Computed values

formula; space group; system; method; remark; result; measured
TaCl4; C2/m, No. 12; -; HSE06+D3(BJ); -; "theoretical largest energy gap near the Fermi level 2.163 eV; theoretical energy of the lowest unoccupied state relative to the highest occupied state 2.163 eV"; -
HgCN2; P21/c; As substituting for N (3-fold site), 1 in 16; r2SCANh; -; "theoretical largest energy gap near the Fermi level 2.619 eV; theoretical energy of the lowest unoccupied state relative to the highest occupied state 2.619 eV"; -
MgSc2MnO6; R-3, No. 148; -; DSH; -; "theoretical largest energy gap near the Fermi level 4.635 eV; theoretical energy of the lowest unoccupied state relative to the highest occupied state 4.635 eV; highest spin moment of any atom 2.954 Bohr magnetons"; -
FrSnBr3; Pm-3m, No. 221; -; r2SCAN; -; "theoretical largest energy gap near the Fermi level 0.718 eV; theoretical energy of the lowest unoccupied state relative to the highest occupied state 0.718 eV"; -
Zn8S5Se3; Pmm2; -; HSE06; -; "theoretical largest energy gap near the Fermi level 2.615 eV; theoretical energy of the lowest unoccupied state relative to the highest occupied state 2.615 eV"; -
MgSeO3; Pnma, No. 62; substitutional P on the O site (site 2 of 2), sublattice concentration 1/24; GW (G0W0@r2SCAN); doubtful; theoretical largest energy gap near the Fermi level 2.372 eV; -
MgO2; Pa-3; -; DD-r2SCANH; -; "theoretical largest energy gap near the Fermi level 8.468 eV; theoretical energy of the lowest unoccupied state relative to the highest occupied state 8.468 eV"; MgO2 (Pa-3): optical gap = 4.41 eV (nanostructure, UV-Vis absorption)
Tl2Sn2S3; C2/c, No. 15; neutral Sn vacancy, 28-atom host supercell; r2SCAN+SOC; -; "theoretical largest energy gap near the Fermi level 0.880 eV; theoretical energy of the lowest unoccupied state relative to the highest occupied state 0.880 eV"; -